First-principles data

Pt2S2SeTe (space group Pm, No. 6) by r2SCAN+D3(BJ) -> density of states within about 0.2 eV of the Fermi level 0.175 states/eV per atom
HfBaS3 (space group R-3c, No. 167) by r²SCAN -> formation energy -2.2 eV per atom
GaAl2BP4 (space group Pmm2) by LDA -> theoretical band gap 0.9 eV
Al5As3Sb2 (space group Imm2, No. 44), +3% biaxial strain in the (001) plane by SCAN -> energy relative to the unstrained cell 13.89 meV/atom, mean in-plane stress, positive in tension 2.873 GPa
fluorite-type Ga2Pt (space group Fm-3m, No. 225), -1% uniaxial strain along [001] by HSE06 -> volume 17 Å³ per atom [measured: unstrained Ga2Pt (Fm-3m): volume = 17.21 Å³/atom (diffraction)]
Ca4AlAs (space group P4/mmm) by PBEsol -> bulk modulus 33 GPa
Ga4Al2BP7 (space group R3m) by PBEsol -> lowest optical phonon at the zone centre (negative if imaginary) 47.74 cm⁻¹, mean lattice thermal conductivity at 300 K 16.91 W/(m K), lattice thermal conductivity across the c axis at 300 K 18.05 W/(m K), mean lattice thermal conductivity at 300 K with a single isotope of each element 17.20 W/(m K)
Pb3SiGe8 (space group P1, No. 1) by PBEsol -> bulk modulus 53 GPa
Sn9C (space group R3m) by HISS -> density of states within about 0.2 eV of the Fermi level 0.095 states/eV per atom
InHg2AgS4 (space group I-42m, No. 121) by PET-MAD-S 1.6 (machine-learned potential) -> shear modulus (Hill average) 11.25 GPa, Young's modulus (Hill average) 31.57 GPa, elastic constant C11 62.23 GPa, elastic constant C12 52.19 GPa, elastic constant C13 50.14 GPa, elastic constant C33 60.24 GPa
In2CdSiO6 (space group R3, No. 146), on the lattice of ZnIn2SiO6 by B3LYP -> theoretical smallest direct gap 4.135 eV
Zn2IrSr (space group Cm, No. 8) by optB86b-vdW -> theoretical band gap 0.0 eV
CuNiSr2P2 (space group P-6m2, No. 187) by PBEsol -> resistivity at 300 K 20 μΩ cm
RhMoV2 (space group P4/mmm, No. 123) by LDA -> density of states within about 0.2 eV of the Fermi level 1.190 states/eV per atom, mean Fermi velocity 2.929 10⁵ m/s
WRu3Si4 (space group R3) by HSE06 -> elastic constant C33 482.0 GPa, elastic constant C44 80.29 GPa, Poisson's ratio (Hill average) 0.297, longitudinal speed of sound in a polycrystal 6.413 km/s, transverse speed of sound in a polycrystal 3.444 km/s, elastic Debye temperature 484.5 K
Al3InPSb3 (space group R3m, No. 160) by LDA -> volume 27 Å³ per atom